We ran DFT (PBE) on copper silver sulfide in Cmcm (-1.5% equibiaxial strain in (001)) and found that its distance from Cu to its farthest first-shell neighbor is 2.273 angstrom and its strain component in the direction normal to (001) is 1.311 %.
When Ba2LaNi3O7 in Pmmm is calculated with PET-OMat-S (machine-learned potential), the Hill shear modulus is 54.42 GPa and the Young's modulus (Voigt–Reuss–Hill average) is 140.1 GPa.
When Zr2GaSi3 in C2/m is calculated with PET-OMat-S (machine-learned potential), the formation energy is -0.62 eV/atom.
We ran rev-vdW-DF2 on zincblende stannous telluride and found that its calculated bandgap is 0.00 eV. Measurements on SnTe (Fm-3m) find a band gap of 0.2 eV.
When Ga2NbSbO8 in Cm is calculated with DFT (PBEsol), the elastic-constant Debye temperature TD is 478.6 K.
We ran PBE+D3(BJ) on ZrGeTe in P4/nmm (remark: without LO-TO splitting) and found that its top zone-centre optical mode is 245 cm⁻¹.
We ran DFT (PBE) on ZnMn2Se4 in Fd-3m (-1.2% equibiaxial strain in (001)) and found that its electronic density of states near the Fermi level (within about 0.4 eV) is 0.445 states/eV per atom, its near-EF spin polarization is 57.93 %, its largest atomic spin magnetic moment is 3.758 μB, its ΔE vs. the undeformed cell is 0.830 meV per atom and its mean biaxial stress (tension positive) is -0.541 GPa.
We ran DFT (PBE) on ordered Al1.75In0.25NP in Cm and found that its calculated smallest valence-to-conduction band gap at the same k-point is 0.381 eV.
When ordered Sn0.125Si0.375Ge0.5 in P-4m2 (under uniaxial strain of +1.6% in the [001] direction) is calculated with DFT (PBE), the average volume per atom is 23.9 Å³ per atom.
When a two-dimensional crystal of Bi3SbTe6 (+3% in-plane biaxial strain) is calculated with MACE-MPA-0+D3(BJ) (machine-learned potential), the ΔE vs. the undeformed cell is 11.81 meV per atom and the average in-plane stress (tensile positive) is 1.802 N/m.
We ran DFT (PBEsol) on ZnReS4 in P2/m (at p = 6 GPa) and found that its electronic density of states near the Fermi level (within about 0.2 eV) is 0.446 states/eV per atom.
When PdNiCu2Sn4 in P-3m1 is calculated with SevenNet-l3i5 (machine-learned potential), the lowest zone-centre optic mode frequency (negative when imaginary) is 56.02 cm⁻¹.